Simulation summary

Task: estimate the PET-OMAD-S (machine-learned potential) result for a (1 0 0)-oriented tetragonal cesium silver cadmium telluride CsAgCdTe2 surface (I-4m2) (film thickness 6.8 Å).
Answer: surface energy σ 0.34 J/m²

Task: estimate the GGA-PBEsol result for a neutral Na vacancy in Na2Pd3O4 (Immm) (36-atom cell).
Answer: calculated energy gap between occupied and unoccupied states 0.000 eV

Task: estimate the r²SCAN result for a (1 0 0)-oriented monoclinic Sc3AsTe surface (P2_1/m) (film thickness 19.2 Å).
Answer: surface energy σ 0.99 J/m²

Task: estimate the HSE result for the neutral N vacancy in tetragonal chromium nickel nitride CrNiN2 (I-42d) (calculated in a cell of 32 atoms) (remark: doubtful).
Answer: total magnetic moment per cell 1 Bohr magnetons and largest atomic spin magnetic moment 2.393 Bohr magnetons

Task: estimate the HSE12 result for a (0001)-oriented rhombohedral magnesium manganese fluoride MgMn2F6 surface (R-3) (film thickness 20.3 Å).
Answer: magnetic moment per atom 1.11 Bohr magnetons per atom

Q: What does WC give for a (1 1 0)-oriented cubic intermetallic MgNbRuAl surface (F-43m) (film thickness 8.8 Å)?
A: The work function φ is 3.83 eV.

Task: estimate the GGA-PBEsol result for a Bi-on-Se substitution (site 1 of 3) in hexagonal lanthanum copper tin selenide La3CuSnSe7 (P6_3) (site fraction 1/14).
Answer: calculated largest energy gap near the Fermi level 0.893 eV and calculated energy gap between occupied and unoccupied states 0.000 eV

Task: estimate the LAK result for cubic Mg6BiSbN (F-43m).
Answer: volume per atom 20.1 Å^3/atom

Q: What does HSE give for rhombohedral ordered In0.75Al0.25P (R-3m)?
A: The calculated energy gap is 0.00 eV.
In experiments on In0.75Al0.25P (alloy, P63mc), the band gap is 2.05 eV (nanostructure, 300 K, cathodoluminescence).

Q: What does r²SCAN give for a (1 1 0)-oriented tetragonal intermetallic Fe4NiAl5 surface (P4/mmm) (film thickness 4.0 Å)?
A: The calculated energy gap is 0.00 eV.

Task: estimate the TPSSh result for the neutral I vacancy (site 2 of 2) in rhombohedral ThOI2 (R3m) (calculated in a cell of 28 atoms) (remark: doubtful).
Answer: total magnetic moment per cell 1 Bohr magnetons

Task: estimate the BLYP+D3 result for trigonal HgZn2Se2Te (P3m1) (remark: doubtful: it includes the strain energy of another functional's geometry).
Answer: formation energy from the elements -0.43 eV per atom

Q: What does HSE give for a (1 0 1)-oriented tetragonal intermetallic Zr5Al3 surface (I4/mcm) (film thickness 4.8 Å)?
A: The DOS near EF (about ±0.2 eV) is 0.708 states/eV per atom.

Task: estimate the WC result for Co substituting for Ni in NiSi2 (I4/mmm) (under -0.75% of biaxial strain in the (001) plane, 1 in 8).
Answer: DOS near EF (about ±0.4 eV) 0.255 states/eV per atom

Q: What does r²SCAN give for a (0 1 0)-oriented orthorhombic mercury zinc sulfide Hg2ZnS3 surface (Cmc2_1) (film thickness 3.5 Å)?
A: The calculated Eg^dir is 1.681 eV.

Task: estimate the MACE-MPA-0 (machine-learned potential) result for the neutral O vacancy (site 1 of 2) in monoclinic Zr8NO3 (C2/m) (36-atom supercell, referenced to the pure elements).
Answer: E_f 5.13 eV

Task: estimate the r²SCAN result for Ge5Si3C6 (Cm).
Answer: DOS near EF (about ±0.4 eV) 0.093 states/eV per atom

Q: What does r2SCAN+rVV10 give for a (1 1 0)-oriented tetragonal intermetallic RuRh2NiAl4 surface (P4mm) (film thickness 8.4 Å)?
A: The DOS near EF (about ±0.2 eV) is 0.403 states/eV per atom.

Q: What does LDA give for the neutral Se self-interstitial in trigonal calcium aluminum selenide Ca2Al2Se5 (P-3m1) (36-atom supercell, referenced to the pure elements) (remark: doubtful: it includes the strain energy of another functional's geometry)?
A: The E_f is 0.98 eV.

Task: estimate the r²SCAN result for the (001) surface of LaSe2 (P21/c) (16.8 Å film).
Answer: ⟨dNN⟩ 2.784 Å, slab thickness d between the centres of the outermost atoms 15.23 Å and smallest interatomic separation 2.468 Å

Q: What does rMS-RPBEl give for a (10-10)-oriented hexagonal intermetallic Au3Cu3Ga surface (P6_3/m) (film thickness 12.5 Å)?
A: The DOS near EF (about ±0.2 eV) is 0.315 states/eV per atom.

Task: estimate the HSE result for a (11-20)-oriented rhombohedral scandium telluride Sc2Te3 surface (R-3) (film thickness 14.1 Å).
Answer: surface energy σ 0.53 J/m²

Task: estimate the r²SCAN result for a Sb-on-Te substitution in monoclinic ordered CuAlS1.5Te0.5 (C2) (site fraction 1/4).
Answer: ΔE_sub 1.55 eV

Q: What does HISS give for a Li-on-Ga substitution in tetragonal intermetallic LaScGa2 (P4/mmm) (doped with 5% lithium)?
A: The DOS near EF (about ±0.4 eV) is 0.446 states/eV per atom.